First-principles data

GaPtV (space group F-43m) by PET-OMAD-S (machine-learned potential) → longitudinal speed of sound in a polycrystal 4.739 km/s, transverse speed of sound in a polycrystal 2.234 km/s, elastic Debye temperature 294.2 K
BaCu2SiSe2Te2 (space group C2) by r²SCAN+rVV10 → volume 26.9 Å³ per atom
Ni2PdPtSi2 (space group P3m1) by N12 (remark: doubtful: it relaxed to a cell whose proportions differ from the given one's by over 8%) → density of states within about 0.2 eV of the Fermi level 0.496 states/eV per atom
NiPtF6 (space group R-3) by DFT-r2SCAN → volume 11.9 Å³ per atom [experimental value: volume = 12.00 Å³/atom (diffraction)]